Calculations on LiFeAs (P4/nmm) (+0.5% uniaxial strain along [001]) with DFT (PBEsol) yield an atomic volume of 14.3 Å³/atom. Experiment gives unstrained LiFeAs (P4/nmm) a volume of 14.94 Å³/atom (100 K, diffraction).

Calculations on YAl2Si2 (P-3m1) with r2SCAN meta-GGA (remark: doubtful: it includes the strain energy of another functional's geometry) yield an E_f of -0.43 eV/atom.

Calculations on HfCoNiSi2 (C2) with DFT (PBEsol) yield a N(E) within ~0.4 eV of EF of 0.612 states/eV per atom, a spin polarisation in the vicinity of the Fermi level of 0.64 % and a highest spin moment of any atom of 0.257 μ_B.

With DFT (PBEsol), we obtain for AlNbO4 (Pbcn) (-1.2% biaxial strain in the (001) plane) an ε(0) of 63.4. As measured, unstrained AlNbO4 (C2/m) has a static permittivity of 12 (ceramic, microwave frequency).